HSE06@PBE predicts that monoclinic SnGeSi6O16 (space group No. 5) ((010) plane strained biaxially by -1%) has a calculated band-gap energy of 5.86 eV. B3LYP predicts that trigonal Hg4S3Se (space group No. 156) has a calculated band-gap energy of 0.44 eV. LDA+U predicts that orthorhombic ZrHfSi2O8 (space group No. 21) (fixed HfZrTi2O8 cell) has a calculated band-gap energy of 3.34 eV. r2SCAN+rVV10 predicts that ScAs2S4I (space group P4/mmm) has a calculated band-gap energy of 0.00 eV. PBE predicts that hexagonal Au-Co-In compound AuCo4In3 (space group No. 187) (P = 5 GPa) has a calculated band-gap energy of 0.00 eV. SCAN predicts that trigonal Ag-Au-Sn compound Ag2AuSn (space group No. 156) (fixed Ag2CuSn cell) has a calculated band-gap energy of 0.00 eV. GW (G0W0 from PBE) predicts that trigonal In2PAs (space group No. 156) has a calculated band-gap energy of 0.61 eV. PBEsol gives tetragonal cerium silver germanide CeAg2Ge2 (space group No. 139) (fixed CeNi2Ge2 cell) a calculated band-gap energy of 0.00 eV. LDA predicts that monoclinic magnesium zinc oxide Mg5ZnO6 (space group No. 10) (-3.6% [001] uniaxial strain, lateral dimensions fixed) has a calculated band-gap energy of 3.67 eV. HSE06@PBE predicts that rhombohedral lithium lead oxide Li8PbO6 (space group No. 148) has a calculated band-gap energy of 4.03 eV. PBE gives monoclinic Ti3N2O3 (space group No. 8) ((010) plane strained biaxially by -0.5%) a calculated band-gap energy of 1.60 eV. GFN1-xTB (tight binding) predicts that hexagonal WSSe (space group No. 187) (P-6m2 site ordering, fraction of unlike pairs = 7%) has a calculated band-gap energy of 0.29 eV. When WSSe (P3m1) is measured, the optical gap is 1.9 eV (film, 1 layer, 0 K, photoluminescence). r²SCAN predicts that tetragonal GeTi2SnS6 (space group No. 123) has a calculated band-gap energy of 0.00 eV. PBE0@PBE predicts that rhombohedral double perovskite TaBiBa2O6 ((0001) plane strained biaxially by -2%) has a calculated band-gap energy of 4.42 eV. Experiment gives TaBiBa2O6 (R-3) a band gap of 3.2 eV (film, 40 nm, optical absorption). PBE gives monoclinic Al4InBN6 (space group No. 8) (P = 3 GPa) a calculated band-gap energy of 2.37 eV. RPBE+D3 predicts that monoclinic BiSb3Te6 (space group No. 6) (ε_[010] = -3%, uniaxial) has a calculated band-gap energy of 0.00 eV. Experimentally, unstrained BiSb3Te6 (alloy, R-3m) has a band gap of 0.17 eV (FTIR absorption edge). WC gives WMoO6 (space group Cmm2) (+3% uniaxial strain along [001], other dimensions held) a calculated band-gap energy of 0.97 eV. PBE predicts that rhombohedral zirconium tantalum carbide Zr3Ta5C8 (space group No. 166) (ε_[0001] = +0.8%, uniaxial) has a calculated band-gap energy of 0.00 eV. PBEsol predicts that a sheet of SnHf2S3Se3 has a calculated band-gap energy of 0.42 eV. HSE06@PBE gives matlockite PbFCl a calculated band-gap energy of 4.45 eV. As measured, it has a band gap of 5.2 eV (single crystal, reflection spectroscopy). r2SCAN+D3(BJ) predicts that trigonal indium gallium phosphide InGaP2 (space group No. 156) ((0001) plane strained biaxially by -1.6%) has a calculated band-gap energy of 1.22 eV. Experiment gives unstrained Ga0.5In0.5P (alloy, F-43m) a band gap of 1.9 eV (298 K, direct, random alloy (disordered Ga/In)). PBEsol gives tetragonal PbGe4S5 (space group No. 139) (fixed PbSn4S5 cell) a calculated band-gap energy of 0.26 eV. GW (G0W0 from PBE) predicts that antiperovskite Sr3NSb has a calculated band-gap energy of 0.62 eV. Experimentally, it has an optical gap of 1.15 eV (at an unstated temperature, by diffuse reflectance, on a powder). HSE06@PBE predicts that hexagonal indium gallium aluminum oxide In2GaAlO6 (space group No. 187) (shear strain of +3% between the [0001] and [11-20] directions) has a calculated band-gap energy of 3.13 eV.